DFT results

Crystal; Symmetry; System; Method; Volume [Å³ per atom]; experiment
ZnAl2O4 spinel; -; -1% biaxial strain in the (110) plane; DFT-PBEsol; 9.3; unstrained ZnAl2O4 (Fd-3m): volume = 9.44 Å³/atom (diffraction)
AlGeS; R-3m; -; rev-vdW-DF2; 22.4; -
ordered Cd0.5Zn0.5S; I-42d; -; DFT-PBEsol; 21.8; -
Cd2GeSe4; I-42m; -; DFT (r2SCAN); 28.7; -